DFT results

We ran r2SCAN meta-GGA on monoclinic AuIn5Se8 [C2] and found that its Eg (r2SCAN, no SOC) is 0.29 eV.
When triclinic Sr4ZnGa [P-1] is calculated with r2SCAN meta-GGA, the electric field gradient Vzz at Zn is -2.55 ×10²¹ V/m², the quadrupole asymmetry parameter for zinc is 0.77, the Zn quadrupolar coupling constant CQ (absolute value) is 7.53 MHz, the highest Zn NQR frequency is 2.07 MHz, the electric field gradient Vzz at Ga is -4.14 ×10²¹ V/m² and the quadrupole asymmetry parameter for gallium is 0.67.
We ran HSE06 hybrid DFT on orthorhombic BaSc2Te4 [Pnma] and found that its computed minimum direct band gap is 1.04 eV, its computed band-gap energy (incl. SOC) is 0.78 eV and its computed lowest direct energy gap with spin–orbit effects is 0.78 eV.
We ran HSE06 hybrid DFT on rhombohedral GaTaCl6 [R-3] and found that its computed minimum direct band gap is 2.55 eV, its computed band-gap energy (incl. SOC) is 2.43 eV and its computed lowest direct energy gap with spin–orbit effects is 2.51 eV.
We ran r2SCAN meta-GGA on tetragonal CsRb(N3)2 [I422] and found that its Bader partial charge averaged over Cs sites is 0.87 e, its Bader partial charge averaged over Rb sites is 0.88 e and its Bader partial charge averaged over N sites is -0.29 e.
When trigonal SrInAlF6 [P312] is calculated with r2SCAN meta-GGA, the formation enthalpy is -3.4 eV atom⁻¹.
When Ca2GaBiAs [P21/m] is calculated with r2SCAN+rVV10, the C46 is 8.7 GPa.
When CrNi2Pd [P4/mmm] is calculated with r2SCAN meta-GGA, the interband contribution to ε2 at 3 eV is 15 and the interband contribution to ε2 at 5 eV is 6.7.
When orthorhombic Hf2Co3 [Cmce] is calculated with r2SCAN meta-GGA, the electric field gradient Vzz at Hf is -7.46 ×10²¹ V/m², the quadrupole asymmetry parameter for hafnium is 0.00, the Hf quadrupolar coupling constant CQ (absolute value) is 608 MHz and the highest Hf NQR frequency is 130 MHz.
We ran r2SCAN+U on rhombohedral BaMn(SO4)2 [R-3] and found that its C11 is 111 GPa, its C12 is 37.1 GPa, its C13 is 41.6 GPa, its C33 is 67.9 GPa, its C44 is 39.2 GPa and its C14 is 12.4 GPa.
We ran r2SCAN meta-GGA on monoclinic Er4Ni2InGe4 [C2/m] and found that its atomic volume is 19 Å3/atom. Experiment gives Er4Ni2InGe4 (C2/m) a volume of 19.34 Å³/atom (293 K, diffraction).
We ran r2SCAN+rVV10 on trigonal Fr2RbBr3 [P-3m1] and found that its electron effective mass in the ab plane is 0.35 m0 and its electron effective mass along the c axis is 0.37 m0.